Computed values

HSE06+D3 run on AsCl₂FO [P2₁/c, #14] finished: volume per atom = 24.3 Å³/atom
GGA-PBEsol run on BeS₃SeZn₃ [Cm, #8] finished: volume per atom = 18.7 Å³/atom
PET-MAD-S 1.6 (machine-learned potential) run on Ge₆SSe₃Te₂ [P3m1, #156], +2% (0001) biaxial strain finished: volume per atom = 24.9 Å³/atom
SevenNet-l3i5 (machine-learned potential) run on dicopper tin trisulfide [Immm, #71] finished: volume per atom = 17.0 Å³/atom; vs experiment: Cu2SnS3 (Cc): volume = 20.11 Å³/atom (diffraction)
rev-vdW-DF2 run on SrPbZn2O2S2 [P3m1], -2.4% uniaxial strain along [11-20] finished: volume per atom = 19.2 Å³/atom
rVV10 run on C₁₀H₁₀Cl₄N₂Pt [C2/m, #12] finished: volume per atom = 11.6 Å³/atom; vs experiment: volume = 11.74 Å³/atom (173 K, diffraction)
GGA-PBEsol run on Al₅TiZn₂ [C2/m, #12], -2% (010) biaxial strain finished: volume per atom = 15.3 Å³/atom
HSE run on LaLi₅ [F-43m, #216] finished: volume per atom = 23.3 Å³/atom
EAM (force field) run on TiAl3-type Pd₃Ta finished: volume per atom = 15.7 Å³/atom; vs experiment: volume = 15.01 Å³/atom (diffraction)
r²SCAN run on Mn₃Pt [Pm-3m, #221], two-up, one-down spin sequence (remark: doubtful) finished: volume per atom = 14.5 Å³/atom
HSE run on α-molybdenum monoboride, +1% [001] uniaxial strain finished: volume per atom = 10.2 Å³/atom; vs experiment: unstrained MoB (I41/amd): volume = 10.23 Å³/atom (diffraction)
GGA-PBEsol run on Bi₆In₂N [Fm-3m, #225] finished: volume per atom = 26.4 Å³/atom
r2SCAN+D3(BJ) run on S [P-1], at 1 GPa finished: volume per atom = 24.3 Å³/atom; vs experiment: S (Fddd) at ambient pressure: volume = 25.52 Å³/atom (diffraction)
PET-MAD-S 1.6 (machine-learned potential) run on Ag₃GeS₄ [Pmn2₁, #31], -2% [001] uniaxial strain finished: volume per atom = 22.1 Å³/atom
r²SCAN run on CoO₆SbSr₂ [I4/m, #87] (remark: not the ground state; doubtful) finished: volume per atom = 12.5 Å³/atom
GGA-PBEsol run on Gd2S3-type Y2O3 [Pnma], -2% uniaxial strain along [010] finished: volume per atom = 12.4 Å³/atom; vs experiment: unstrained Y2O3 (Ia-3): volume = 14.90 Å³/atom (295 K, diffraction)
PET-OMAD-S (machine-learned potential) run on MoO₆W [R3m, #160] finished: volume per atom = 14.0 Å³/atom
SG4 run on Yb2O2S [P-3m1], at 6 GPa finished: volume per atom = 14.4 Å³/atom
r²SCAN run on NaSbTe2 [R3m] finished: volume per atom = 32.3 Å³/atom
r²SCAN run on BaRhF6 [R-3m] finished: volume per atom = 14.4 Å³/atom
HSE run on Cs2La2SSe3 [P3m1] finished: volume per atom = 35.3 Å³/atom
HSE run on Cd₃MgS₃Se [Pmmm, #47] finished: volume per atom = 20.4 Å³/atom
r2SCAN+D3(BJ) run on oxygen [P4₂/mnm, #136], external pressure of 2 GPa finished: volume per atom = 14.0 Å³/atom
GGA-PBEsol run on Al₄Bi₂GaInSb₄ [Cm, #8] finished: volume per atom = 30.9 Å³/atom
DFT-LDA run on MgHg4SeTe4 [Imm2] finished: volume per atom = 31.4 Å³/atom
GGA-PBEsol run on Ba₂BiO₆Ta [C2/m, #12], -3% (010) biaxial strain finished: volume per atom = 15.0 Å³/atom
rev-vdW-DF2 run on Te3Se4 [C2/m] finished: volume per atom = 29.8 Å³/atom
GGA-PBEsol run on Ti2NbCo3 [Amm2] finished: volume per atom = 13.2 Å³/atom
HSE run on lithium tantalate [Pnma, #62], external pressure of 6 GPa finished: volume per atom = 9.4 Å³/atom; vs experiment: LiTaO3 (R3c) at ambient pressure: volume = 10.57 Å³/atom (293 K, diffraction)
GGA-PBEsol run on PPd₅ [C2/m, #12] finished: volume per atom = 14.2 Å³/atom
GGA-PBEsol run on HfSc2Zn3 [P4/mmm] finished: volume per atom = 17.7 Å³/atom
GGA-PBEsol run on PSbSiZn [Cc, #9] finished: volume per atom = 22.5 Å³/atom